{"formula": "Ce2Se2BrCl", "sg": "P-4m2, No. 115", "case": "+2% uniaxial strain along [001]", "xc": "PET-OMat-S (machine-learned potential)", "energy relative to the unstrained cell [meV/atom]": 3.030, "uniaxial stress, positive in tension [GPa]": 1.841}
{"formula": "dimanganese nitride (Mn2N)", "sg": "P-31m, No. 162", "xc": "LDA (VWN)", "density of states within about 0.2 eV of the Fermi level [states/eV per atom]": 0.884, "spin polarisation near the Fermi level [%]": 9.59, "largest spin moment on one atom [μB]": 1.913, "measured": "Mn2N (orthorhombic, Pbcn): ordered moment = 1.6 μB (for Mn, 120 K)"}
{"formula": "Pb2CdTe3", "sg": "I4/mmm, No. 139", "xc": "MS-PBEl", "remark": "doubtful: it includes the strain energy of another functional's geometry", "formation energy [eV/atom]": -0.32}
{"formula": "Hf3ZrO2Te2", "sg": "P3m1, No. 156", "case": "on the lattice of Hf3ZrC2Te2", "xc": "DFT (PBEsol)", "density of states within about 0.2 eV of the Fermi level [states/eV per atom]": 0.550, "shear modulus (Hill average) [GPa]": 49.86, "Young's modulus (Hill average) [GPa]": 132.5, "elastic constant C11 [GPa]": 183.8, "elastic constant C12 [GPa]": 94.45, "elastic constant C13 [GPa]": 92.57}
{"formula": "Ni4Cu5", "sg": "I4/mmm, No. 139", "xc": "EAM (force field)", "shear modulus (Hill average) [GPa]": 70.91, "Young's modulus (Hill average) [GPa]": 180.5, "elastic constant C11 [GPa]": 246.3, "elastic constant C12 [GPa]": 44.11, "elastic constant C13 [GPa]": 105.4, "elastic constant C33 [GPa]": 187.4}
{"formula": "Sr6Al2O", "sg": "Fm-3m, No. 225", "xc": "DFT (PBEsol)", "bulk modulus [GPa]": 29}
{"formula": "Ti3ZrS8", "sg": "R-3m, No. 166", "xc": "HSE06+D3(BJ)", "calculated smallest direct gap [eV]": 0.784}
{"formula": "TiTaSTe3", "sg": "P3m1, No. 156", "xc": "r²SCAN+D3(BJ)", "density [g/cm³]": 7.086, "mean distance to the nearest neighbour [Å]": 2.667, "lattice constant a [Å]": 3.631, "lattice constant c [Å]": 13.21, "mean distance from the Ti site to its 6 nearest neighbours [Å]": 2.738}
{"formula": "Pb3Hg5S7Se", "sg": "P3m1, No. 156", "xc": "r2SCAN meta-GGA", "remark": "doubtful", "formation energy [eV/atom]": -0.29}
{"formula": "Cs2LiMnH6", "sg": "P-3m1, No. 164", "xc": "PET-OMat-S (machine-learned potential)", "bulk modulus [GPa]": 17}
{"formula": "Ti5Se4", "sg": "I4/m", "xc": "HSE06 hybrid DFT", "density of states within about 0.2 eV of the Fermi level [states/eV per atom]": 0.530}
{"formula": "V4CrNi3", "sg": "P4/mmm, No. 123", "xc": "DFT (PBEsol)", "density of states within about 0.2 eV of the Fermi level [states/eV per atom]": 1.468}
{"formula": "Ba3ZrTi2O9", "sg": "Amm2, No. 38", "case": "at 6 GPa", "xc": "HSE06 hybrid DFT", "calculated band gap [eV]": 3.59}
{"formula": "BaSc2FeO6", "sg": "R-3, No. 148", "case": "+0.75% shear strain between [0001] and [1-100]", "xc": "DFT (PBEsol)", "mean distance to the nearest neighbour [Å]": 1.997, "shortest distance from O to its first shell of neighbours [Å]": 1.879, "longest distance from O to its first shell of neighbours [Å]": 2.198}
{"formula": "Ag8CuSn3", "sg": "P3m1, No. 156", "xc": "SevenNet-0 (machine-learned potential)", "remark": "without LO-TO splitting", "highest zone-center phonon [cm-1]": 187}
{"formula": "AgKMnTe2", "sg": "I-4m2, No. 119", "xc": "SevenNet-l3i5 (machine-learned potential)", "shear modulus (Hill average) [GPa]": 5.54, "Young's modulus (Hill average) [GPa]": 15.21, "highest zone-centre vibration of the computed cell [cm⁻¹]": 133.4, "Poisson's ratio (Hill average)": 0.373, "longitudinal speed of sound in a polycrystal [km/s]": 2.360, "transverse speed of sound in a polycrystal [km/s]": 1.063}
{"formula": "PrSeCl", "sg": "P4/nmm", "case": "on the lattice of PrTeCl", "xc": "r2SCAN meta-GGA", "magnetic moment [μB/atom]": 0.67}
{"formula": "TaRuFeAl", "sg": "F-43m, No. 216", "xc": "HSE06 hybrid DFT", "elastic constant C44 [GPa]": 170.9, "Poisson's ratio (Hill average)": 0.231, "longitudinal speed of sound in a polycrystal [km/s]": 6.486, "transverse speed of sound in a polycrystal [km/s]": 3.836, "elastic Debye temperature [K]": 530.3}
{"formula": "alpha-PbO", "sg": "P4/nmm", "case": "-1% uniaxial strain along [100]", "xc": "r²SCAN+rVV10", "calculated smallest direct gap [eV]": 2.667, "measured": "unstrained PbO (P4/nmm): smallest direct gap = 2.84 eV (300 K, optical absorption)"}
{"formula": "Fe2Co", "sg": "P-3m1, No. 164", "case": "+1.2% biaxial strain in the (0001) plane", "xc": "HSE12s", "calculated band gap [eV]": 0.00}
{"formula": "MgCr5Se8", "sg": "F-43m", "xc": "r2SCAN meta-GGA", "volume [Å³/atom]": 21.6}
{"formula": "FeRh2Pt3", "sg": "P3m1, No. 156", "xc": "MACE-MPA-0 (machine-learned potential)", "elastic constant C44 [GPa]": 68.25, "Poisson's ratio (Hill average)": 0.335, "longitudinal speed of sound in a polycrystal [km/s]": 4.686, "transverse speed of sound in a polycrystal [km/s]": 2.336, "elastic Debye temperature [K]": 318.5}
{"formula": "LaCuGa3", "sg": "I4mm, No. 107", "case": "-1% uniaxial strain along [110]", "xc": "r2SCAN meta-GGA", "volume [Å³/atom]": 19.0, "measured": "unstrained LaCuGa3 (I4mm): volume = 19.17 Å³/atom (293 K, diffraction)"}
{"formula": "Mg2CdBr6", "sg": "C2/m, No. 12", "xc": "HSE06+D3", "calculated band gap [eV]": 4.64}